First-principles data

Compound, Symmetry, Case, Method, Result, observed
Ta₂NbCN₂, Pm, -, PET-OMAD-S (machine-learned potential), mean atomic volume 11.5 Å³ per atom, -
Ti₂InN, R3̄m, -, r2SCAN meta-GGA, density of states within about 0.2 eV of the Fermi energy 0.587 states/eV per atom; mean magnitude of the group velocity on the Fermi surface 2.642 10⁵ m/s, -
antifluorite magnesium silicide, -, +2% strain applied along the [111] axis, DFT (PBEsol), mean atomic volume 21.4 Å³ per atom, unstrained Mg2Si (Fm-3m): volume = 21.22 Å³/atom (diffraction)
Sn₄S₅, I4/m, "biaxial ε_∥ = +2.4%, (110) plane", vdW-DF3-opt2, "density of states within about 0.2 eV of the Fermi energy 0.461 states/eV per atom; E_strained − E_unstrained 6.849 meV atom⁻¹; average in-plane normal stress (+ tensile, − compressive) 1.904 GPa", -
NbSnS₄, P2/m, -, r²SCAN+D3(BJ), density of states within about 0.4 eV of the Fermi energy 0.359 states/eV per atom; highest phonon frequency at q = 0 for the cell used in the calculation 340.8 1/cm, -
InScY₄Sb₆, Cm, -, DFT (PBEsol), minimum optical phonon frequency ω_min at the Γ point (imaginary modes negative) 24.99 1/cm, -
Li₂YInSeS₃, Pm, -, vdW-DF-cx, formation energy per atom -1.53 eV/atom, -
ordered Sc₀.₇₅In₀.₂₅N, I4/mmm, pressurized to 1.5 GPa, optB88-vdW, calculated minimum direct energy gap 0.740 eV, -